* TaLiN2 (I-42d): GW (G0W0 from r2SCAN) theoretical bandgap energy 3.0 eV
* GaCoMnNb (F-43m): PBEsol theoretical bandgap energy 0.0 eV
* YZn2Si2 (P4/mmm): HSE06 theoretical bandgap energy 0.0 eV
* AlZr2Si2 (Immm): MS-PBEl theoretical bandgap energy 0.0 eV
* InNa2SbBr6 (R3): LDA theoretical bandgap energy 1.7 eV
* AlInScN3 (P3m1), +2% biaxial strain in the (0001) plane: r2SCAN+rVV10 theoretical bandgap energy 2.1 eV
* GeSiCSn (R3m): r2SCAN theoretical bandgap energy 0.0 eV
* Mg4SeTe3 (R3m): evGW0@r2SCAN theoretical bandgap energy 3.6 eV
* LiYTeSe (R3m): PBEsol theoretical bandgap energy 0.9 eV
* InGa3P4 (P3m1), -1.2% biaxial strain in the (10-10) plane: r2SCAN0 theoretical bandgap energy 2.5 eV
* Al3Cu2CoCa3Sr3 (Cm): HSE12 theoretical bandgap energy 0.0 eV
* PtBaSi3 (I4mm): OFR2 theoretical bandgap energy 0.0 eV; vs experiment: band gap = 0 eV (a metal, no gap)
* BaSrAgBi (F-43m), +4.5% biaxial strain in the (111) plane, other dimensions held: GW (G0W0 from r2SCAN) theoretical bandgap energy 0.5 eV
* ZnCuPb2O4 (P4/mmm): r2SCAN theoretical bandgap energy 0.0 eV
* Al5AgTaTi (P4/mmm): HSE06 theoretical bandgap energy 0.0 eV
* InScNa2Cl6 (R3), on the lattice of Na2ScInBr6: HSE06 theoretical bandgap energy 4.4 eV
* Al5As2P3 (R3m), -0.75% biaxial strain in the (0001) plane: HSE06 theoretical bandgap energy 1.9 eV
* CuAsS (Pmn21), on the lattice of NiAsS: PBEsol theoretical bandgap energy 0.0 eV
* GaAl5SbAs5 (P3m1), -3% biaxial strain in the (0001) plane: HSE06 theoretical bandgap energy 0.8 eV
* NaLiZnTe2 (P3m1): HSE06 theoretical bandgap energy 1.8 eV
* aluminum orthotantalate (C2/m): DD-PBE0 theoretical bandgap energy 6.7 eV
* In2PSb (I-42d): HSE06 theoretical bandgap energy 0.7 eV
* Mg2CdN2 (C2/m), on the lattice of Mg2ZnN2: HSE06 theoretical bandgap energy 1.8 eV
* AlGa3PAs3 (R3m), -1.2% biaxial strain in the (11-20) plane: AK13 theoretical bandgap energy 1.8 eV
* Au3Ni (I4/mmm): LDA theoretical bandgap energy 0.0 eV
* LiAgPb2I6 (R3), at 4 GPa: HSE06 theoretical bandgap energy 3.2 eV
* AlIn4P5 (Imm2): HISS theoretical bandgap energy 2.2 eV; vs experiment: Al0.2In0.8P (P63mc): band gap = 1.8 eV (nanostructure, 300 K, broad cathodoluminescence peak assigned to the shell)
* AgLiS (Cmme): r2SCAN+D3(BJ)-ATM theoretical bandgap energy 2.1 eV
* CoPt2Ni2 (I4mm): HSE06 theoretical bandgap energy 0.0 eV
* delafossite CoPdO2, -0.8% biaxial strain in the (10-10) plane: PBEsol theoretical bandgap energy 0.0 eV; vs experiment: unstrained CoPdO2 (R-3m): band gap = 0 eV (a metal, no gap)
* Ga2In3AsSb4 (R3m), -2.25% uniaxial strain along [0001]: HSE06 theoretical bandgap energy 0.2 eV
* Ge4SnC3 (P3m1): OFR2 theoretical bandgap energy 0.0 eV